Simulation summary

| crystal | space group | case | method | remark | total magnetic moment per atom [Bohr magnetons per atom] | lab value |
|---|---|---|---|---|---|---|
| Co3Ir | R-3m | - | PW91 | - | 1.3 | - |
| CrLiMn3O8 | P-1 | - | PBEsol | - | 0.0 | - |
| MoNi5O8 | C2/m | - | PBE+U | - | 0.1 | - |
| MnPb | P213 | - | r2SCAN | - | 1.8 | - |
| Al2O6TiY | I-42m | - | rVV10+U | - | 0.1 | - |
| O3RuSr | I4/mcm | biaxial ε∥ = +1.6%, (001) plane | LDA | - | 0.2 | unstrained O3RuSr (GdFeO3-type orthorhombic perovskite, Pnma): saturation moment per atom 0.32 μB (approximate) |
| Co5Ge3Ni3Si | P3m1 | under an applied pressure of 12 GPa | PBEsol | - | 0.1 | - |
| Cu5NiO4 | Pmn21 | - | r2SCAN | - | 0.3 | - |
| BrINi | R3m | biaxial ε∥ = +1.5%, (0001) plane | vdW-DF-C09 | - | 0.0 | - |
| MoTe4V | P-6m2 | under biaxial strain of +1.5% in the (0001) plane, other dimensions fixed | PBEsol | - | 0.1 | - |
| CrNb3S6 | P6322 | in the ferromagnetic phase | PBE | - | 0.3 | CrNb3S6 (P6322): saturation moment per atom 0.27 μB (magnetometry) |
| CoRhRu2 | Pmm2 | biaxial ε∥ = +1%, (001) plane | r2SCAN | - | 0.0 | - |
| PtTe4V | P2/m | biaxial ε∥ = -3%, (001) plane | PBE | - | 0.3 | - |
| Pr3Tl | Pm-3m | lattice fixed to that of La3Tl | r2SCAN | - | 2.1 | unstrained Pr3Tl (Cu3Au type, Pm-3m): saturation moment per atom 0.563 μB (approximate value, per Pr) |
| BiSe4V | P-6m2 | biaxial ε∥ = +1.5%, (0001) plane | LDA | - | 0.1 | - |
| Cd2Cr2O5 | Ima2 | - | r2SCAN | - | 0.7 | - |
| Mg4VN4 | P-43m | -2.4% biaxial strain in the (110) plane | HSE06 | - | 0.1 | - |
| Mn5O8 | C2/m | -3.6% uniaxial strain along [010] | PBEsol | - | 0.1 | - |
| FeNiPtW | P4mm | - | WC | - | 0.8 | - |
| FeMnNi2 | I-4m2 | biaxial ε∥ = +2.4%, (001) plane | PBEsol | not the ground state | 1.8 | - |
| Mn3O14Sr6V | Amm2 | - | r2SCAN | - | 0.1 | - |
| I4LaNd | - | 2D form | HSEsol | - | 0.7 | - |
| rutile-type F2Ni | - | - | PBE | not the ground state | 0.7 | - |
| ReRu | Pm-3m | - | RPBE | - | 0.3 | - |
| FePdPt2 | P4/mmm | - | LDA | not the ground state | 1.0 | - |
| Br2Ni | - | 2D form, uniaxial strain εyy = +1%, y in-plane and ⊥ shortest lattice vector | PBEsol | - | 0.7 | - |
| TiP | P63/mmc | - | LDA | - | 0.0 | - |
| VSe2 | R3m | - | PBE+D3(BJ) | - | 0.3 | - |
| ordered MnS0.5Se0.5 | P3m1 | - | WC | not the ground state | 2.4 | - |
| O6ScV2Y | P-3m1 | in the ferromagnetic phase | r2SCAN | - | 0.4 | - |
| AgCo | Cmmm | - | LDA | - | 0.8 | - |
| Ge6La3Ni | Cmcm | - | PBE | - | 0.0 | - |